Simulation summary

Within HSE06@PBE, a (010)-oriented monoclinic Ge3SSeTe surface in Cm (6.0 Å film) is found to have an electron affinity of 4.26 eV.

A (010) film of SnGeO4 (about 7 Å thick (on the ordered crystal's own axes)) was studied in GGA-PBEsol, where its electron affinity equals 6.39 eV.

Within PBE+D3, the neutral tellurium vacancy (V_Te) (site 1 of 4) in a sheet of BiSb3Se2Te4 (20-atom cell) (remark: doubtful) is found to have an electron affinity of 4.17 eV.

Experiment gives KCl (Fm-3m) an electron affinity of 0.4 eV. a (110)-oriented potassium chloride surface (6.8 Å film) was studied in GGA-PBE, where its electron affinity equals 1.57 eV.

Measurements on InSe (layered, R3m) find an electron affinity of 4.45 eV (few layers). Within r2SCAN+D3(BJ), a 2D form of monoclinic indium monoselenide in C2/m (1 layer) is found to have an electron affinity of 3.59 eV.

As measured, SiO2 (phase not stated) has an electron affinity of 0.9 eV. A (0001) slab of low quartz (silica) (9.1 Å film) was studied in HSE06@PBE, where its electron affinity equals 4.01 eV.

Within vdW-DF-cx, a 2D form of trigonal SSeW in P-3m1 (1 layer) (remark: doubtful) is found to have an electron affinity of 3.39 eV.

Experiment gives HfO2 (phase not stated) an electron affinity of 2.7 eV. a (001)-oriented orthorhombic hafnium oxide surface in Pbca (5.0 Å film) was studied in GGA-PBEsol, where its electron affinity equals 4.25 eV.